r2SCAN run on Si: the Si(001) surface with 1 B, 2 Cl and 1 H added, structure 5feb51 finished: energy from the start = 0.40 eV
r2SCAN run on Ga8ZnAs9 [I-4m2, no. 119] finished: magnetic moment = 0.00 μB per atom
r2SCAN+rVV10 run on (111) RuSc2Li surface [Fm-3m, no. 225] finished: work function = 2.90 eV
PET-MAD run on (001) NiTbBN surface [P4/nmm, no. 129] finished: transition-state energy for splitting N2 by a learned potential, which relaxed the structures = 4.43 eV, adsorption energy of whole N2 by a learned potential, which relaxed the structures = -0.22 eV, energy of N2's fragments side by side by a learned potential, which relaxed the structures = 3.75 eV
r2SCAN run on UGa2 [P6/mmm] finished: formation energy = -0.39 eV per atom; vs experiment: formation enthalpy -121 kJ/mol (give or take 0.062, at 298 K, by liquid gallium solution calorimetry)
r2SCAN+rVV10 run on Sc2CCl2 [R-3m] finished: density = 3.19 g/cm³, energy above competing phases = -59 meV/atom, cohesive energy = 5.63 eV/atom
RPBE run on (210) diruthenium phosphide surface [Pnma, no. 62] finished: barrier to splitting gaseous H2O in RPBE = 0.52 eV, barrier to splitting adsorbed H2O in RPBE = 0.73 eV, transition-state energy for splitting H2O in RPBE = 0.52 eV, adsorption energy of whole H2O in RPBE = -0.21 eV, energy of H2O's fragments side by side in RPBE = 0.20 eV
r2SCAN run on Al4Si2C5 [R-3m] finished: formation energy = -0.18 eV per atom
r2SCAN run on Hf2NbN3 [P63/mmc] finished: volume = 11.3 Å³ per atom
r2SCAN run on TiAsSeS [P-3m1, no. 164] finished: formation energy = -1.05 eV per atom
PBE run on Au deposited at 280 K and 0.001 ML/s on Pd(100) under +2% strain finished: terrace barrier = 0.633 eV, descent barrier = 0.529 eV
r2SCAN+rVV10 run on MgCs3Cl5 [I4/mcm, no. 140] finished: hole self-trapping energy = 0.81 eV, depth of the self-trapped hole's level = 1.82 eV
r2SCAN+rVV10 run on calcium scandium silicate garnet finished: density = 3.55 g/cm³, energy above competing phases = -55 meV/atom, cohesive energy = 6.71 eV/atom
PBE run on RuLaPO [P4/nmm, no. 129] finished: density = 6.78 g/cm³, energy above competing phases = -103 meV/atom, cohesive energy = 6.46 eV/atom, states at Fermi level = 0.33 per eV per atom
r2SCAN+rVV10 run on Al2SrGe2 [P-3m1, no. 164] finished: volume = 22.9 Å³ per atom
r2SCAN run on LaCsO2 [P6_3/mmc, no. 194] finished: electronic permittivity by r2SCAN = 3.87